DFT results

Crystal, Symmetry, Case, Method, Remark, Result, measured
O8 Si3 Zr1, P3m1, -, r²SCAN, -, calculated band gap E_g 5.03 eV, -
C5 Ti8, R-3m, -1% biaxial strain in the (11-20) plane, r2SCAN+D3(BJ)-ATM, -, V/N 12.1 A^3/atom, -
Al1 In1 O3, Imma, +1% biaxial strain in the (010) plane, PBE, -, longest O–X distance (X = first-shell neighbor) 2.080 Å; strain perpendicular to the (010) plane -0.763 %, -
alpha-PbO2-type titanium dioxide, -, -1% uniaxial strain along [001], SevenNet-l3i5+D3(BJ) (machine-learned potential), -, V/N 10.3 A^3/atom, unstrained TiO2 (P42/mnm): volume = 10.39 Å³/atom (diffraction)
fluorite-type cobalt disilicide, -, "+1.5% biaxial strain in the (001) plane, other dimensions held", PBE, -, average nearest-neighbour interatomic distance 2.343 Å; shortest Si–X distance (X in the first shell) 2.343 Å; longest Si–X distance (X = first-shell neighbor) 2.343 Å, -
PtSSe, -, sheet, PBE+rVV10L, -, EA 4.49 eV, -
ZrSn3S8, R-3m, -2% uniaxial strain along [0001], HSE06@PBE, -, "calculated direct gap E_g,dir 1.530 eV", -
Zn5S4Se, R3m, -1.5% uniaxial strain along [11-20], PBE+D3(BJ), -, CBM effective mass 0.16 m₀, -
HfMoN2, P-3m1, at 7.5 GPa, r²SCAN, doubtful, density of electronic states g(E) within roughly 0.2 eV on either side of the Fermi level 0.261 states/eV per atom, -
LiNbO3-type zinc metastannate, -, -2% uniaxial strain along [11-20], PBEsol, -, directionally averaged hole effective mass (harmonic mean) 2.000 m₀; energy relative to the unstrained structure 3.216 meV/atom; uniaxial stress (tension positive) -4.336 GPa, -
silver antimony selenide (AgSbSe2), P3m1, -, HSE06, -, "calculated direct gap E_g,dir 0.779 eV", -
Fe2 Ni1, I4/mmm, -, PBE, -, total magnetic moment per atom 1.89 μ_B/atom, -
Nb1 O8 Ti3, C2/m, "+2.4% biaxial strain in the (100) plane, other dimensions held", r²SCAN, "doubtful: the average over energy may be far from the value at the Fermi level itself, and can even change the other way", density of electronic states g(E) within roughly 0.4 eV on either side of the Fermi level 0.380 states/eV per atom, -
Ni1 O4 Tb2, Cmce, -, PBE+U, -, heat of formation -3.08 eV/atom, -
ordered AlAs0.5P0.5, R3m, +0.5% biaxial strain in the (11-20) plane, SevenNet-0+D3(BJ) (machine-learned potential), -, energy relative to the unstrained structure 0.471 meV/atom; ⟨σ_∥⟩ (tension positive) 0.704 GPa, -
SnSi2Ge3, Imm2, -1.2% biaxial strain in the (001) plane, PBE, -, calculated band gap E_g 0.21 eV, -